First-principles data

Task: estimate the r²SCAN result for HfZr₄Cu (P4/mmm).
Answer: cell volume per atom 21 Å^3/atom

Task: estimate the HSE result for Al6P2As3Sb (P-4m2).
Answer: cell volume per atom 23 Å^3/atom

Q: What does LDA give for Mg4RhCu (P4/mmm)?
A: The cell volume per atom is 16 Å^3/atom.

Q: What does SevenNet-l3i5 (machine-learned potential) give for Co2FeAl (Fm-3m)?
A: The cell volume per atom is 12 Å^3/atom.

Q: What does LDA give for Mg₃PI₃ (Pm)?
A: The cell volume per atom is 32 Å^3/atom.

Task: estimate the r2SCAN+SOC result for gold (Fm3̄m).
Answer: cell volume per atom 17 Å^3/atom
In experiments on Au (Fm-3m), the volume is 16.96 Å³/atom (diffraction).

Task: estimate the GGA-PBEsol result for MgZn₅CdO₇ (Cm).
Answer: cell volume per atom 12 Å^3/atom

Task: estimate the r²SCAN result for InCu₂SiS₄ (I4̄2m).
Answer: cell volume per atom 20 Å^3/atom

Q: What does HSE give for AuLi4 (I4/mmm)?
A: The cell volume per atom is 17 Å^3/atom.

Q: What does r²SCAN give for InBNP (Pmc2₁)?
A: The cell volume per atom is 14 Å^3/atom.

Q: What does HSE12s give for Rb2PdF5 (P4/mmm)?
A: The cell volume per atom is 20 Å^3/atom.

Q: What does GGA-PBEsol give for Ga4P3Sb (P-43m)?
A: The cell volume per atom is 22 Å^3/atom.